First-principles data

| crystal | space group | functional | remark | cell volume per atom [Å³/atom] | experiment |
|---|---|---|---|---|---|
| lonsdaleite Ge | - | GGA-PBEsol | - | 22.9 | Ge (Fd-3m): volume 22.64 Å³/atom (298 K, diffraction) |
| Cs₇RbPb₂Cl₁₂ | R32 | PET-MAD-S 1.6+D3(BJ) (machine-learned potential) | - | 36.8 | - |
| Tl3NSe2S | Cm | LDA | doubtful: it relaxed to a cell whose proportions differ from the given one's by over 8% | 23.0 | - |
| ZrHfO₄ | I4̄m2 | GGA-PBE | - | 14.4 | - |